Computed values

ZrPa₃S₄ (R-3m, rhombohedral) by r2SCAN meta-GGA (remark: the magnetic order is undecided) -> largest atom-resolved magnetic moment 0.21 μ_B, saturation magnetisation μ_0M_s 0.03 T, unsigned degree of spin polarisation at EF 5 %, lowest energy among non-FM spin configurations, referenced to FM 0.1 meV per magnetic atom
AuBi₂AgSe₄ (C2/c, monoclinic) by r2SCAN+rVV10 -> magnetic moment per atom 0.00 μB per atom
Cr₂Ti (Fd-3m, cubic) by r2SCAN meta-GGA -> compression modulus 213 GPa [experimental value: Cr2Ti (C14, P63/mmc): bulk modulus = 159 GPa]
TiHfO₄ (P-4m2, tetragonal) by HSE06 hybrid DFT -> enthalpy of formation -3.26 eV atom⁻¹ [experimental value: TiHfO4 (orthorhombic alpha-PbO2 type, disordered, Pbcn): formation enthalpy = -2034 kJ/mol (powder, 298 K, oxide-melt solution calorimetry with tabulated oxide enthalpies)]
PtK₂As₂ (Cmmm, orthorhombic) by r2SCAN+rVV10 -> G 13 GPa, Young's modulus of elasticity 34 GPa
AuScSe2 (R-3m), no spin by r2SCAN+rVV10 -> enthalpy of formation -0.96 eV atom⁻¹
ScTiGe (I4/mmm), no spin by r2SCAN meta-GGA -> enthalpy of formation -0.74 eV atom⁻¹
BeCo₂Zr₂Si (Pmc2₁, orthorhombic) by r2SCAN meta-GGA -> compression modulus 156 GPa
Mn₄KAs₃ (P4/mmm, tetragonal) by r2SCAN meta-GGA -> magnetic moment per atom 0.00 μB per atom
Na₂RbH₃ (Immm, orthorhombic) by r2SCAN meta-GGA -> G 12.9 GPa, Young's modulus of elasticity 31 GPa
Ga₃Co (Pnma, orthorhombic) by DFT (PBE) -> enthalpy of formation -0.21 eV atom⁻¹ [experimental value: Ga3Co (P42/mnm): formation enthalpy = -118 kJ/mol, or -0.305 eV per atom (give or take 0.023, by high-temperature direct synthesis calorimetry)]
NiMnF4 (I41md) by r2SCAN meta-GGA -> ρ 4.38 g/cc, decomposition energy ΔEd (compound minus competing phases) 5 meV/atom, cohesion energy 4.47 eV atom⁻¹
AlCuTi (Amm2, orthorhombic) by r2SCAN meta-GGA -> enthalpy of formation -0.34 eV atom⁻¹
Ti₂ScCsO₆ (C2/m, monoclinic) by r2SCAN+rVV10 -> compression modulus 76 GPa
FeRh₂Sb (I4/mmm, tetragonal) by DFT (PBE) -> enthalpy of formation -0.20 eV atom⁻¹
Ruddlesden-Popper CoSr₂O₄ by DFT (PBEsol) -> V/N 12.4 A^3/atom
CuNiMn₂ (Fm-3m, cubic) by r2SCAN meta-GGA -> compression modulus 135 GPa
OsBiSe (P2₁/c, monoclinic) by r2SCAN meta-GGA -> V/N 21.4 A^3/atom
MnLaTlO₄ (P4/nmm, tetragonal), double counting: following, kelvin: 600 by PBEsol+DMFT at 600 K -> magnetic-ion character at the poorer band edge in DMFT, set to 0 if gapless or if a wide band determines the gap 43 %
FeKI₄ (I4₁/a, tetragonal) by r2SCAN+U -> enthalpy of formation -0.75 eV atom⁻¹
SnSe₂ (R-3m, rhombohedral) by r2SCAN+rVV10 -> compression modulus 31 GPa
V₂F₅ (C2, monoclinic) by r2SCAN+U+rVV10 -> current spin polarization along the optimal direction 0.0 %, maximum altermagnetic splitting ΔE_max 0.00 eV, average altermagnetic (AM) splitting of opposite-spin bands 0.000 eV, altermagnetic (AM) stabilisation energy ΔE = min(E_non-AM) − min(EAM) -8.0 meV per magnetic atom
Fe₂LiN₂ (P-4m2, tetragonal) by r2SCAN meta-GGA -> calculated minimum direct band gap 0.24 eV
alpha-CrSr₂O₄ (I4/mmm, tetragonal) by r2SCAN+U+rVV10 -> V/N 12.9 A^3/atom [experimental value: CrSr2O4 (Pna21): volume = 14.80 Å³/atom (diffraction)]